Crystal & Space group & System & Theory & Remark & Calculated smallest direct gap [eV] & experiment \\
\hline
Cd2HgTe3 & - & (100) film, about 14 Å thick ({11-20} on the underlying hexagonal axes) & HISS & - & 2.059 & - \\
trigonal Al$_{2}$B$_{2}$P$_{3}$As(11-20) slab & #156 & slab thickness = 3.5 Å & DFT-r2SCAN & - & 1.539 & - \\
monoclinic PbSnS$_{2}$ & #14 & atomically thin sheet, 1-layer & evGW0@PBEsol & - & 2.820 & - \\
Ga5As4Sb & I-4m2 & (100) surface, 6.1 Å film & DFT-HSE06 & - & 1.022 & - \\
monoclinic Mg$_{2}$Si$_{3}$O$_{8}$ & #12 & - & DFT-HSE06 & - & 7.827 & - \\
rhombohedral Ca$_{2}$BiSb(11-20) slab & #160 & slab thickness = 7.3 Å & DFT-HSE06 & - & 0.585 & - \\
TiIrO4 & - & (110) film, about 9 Å thick ({100} on the underlying tetragonal axes) & DFT-HSE06 & doubtful & 0.385 & - \\
tetragonal rutile tin dioxide(101) slab & - & slab thickness = 5.3 Å & DFT-r2SCAN & - & 1.395 & bulk SnO2 (P42/mnm): band gap 3.6 eV (300 K, optical) \\
Rb2GeClBr3 & Immm & (100) surface, 5.2 Å film & DFT-HSE06 & - & 2.765 & - \\
Cu2GeS3 & Imm2 & (010) surface, 5.5 Å film & SG4 & doubtful: the gap is so narrow that the bands may be crossed or inverted & 0.132 & bulk Cu2GeS3 (Cc): band gap 1.59 eV (exciton photoluminescence) \\
Ag2ClBr & Fmm2 & - & N12-SX & - & 2.478 & - \\
BaSnO3 & R-3 & (11-20) surface, 11.4 Å film & HSE12 & - & 4.668 & bulk BaSnO3 (cubic perovskite, Pm-3m): smallest direct gap 3.1 eV (single crystal, optical transmission) \\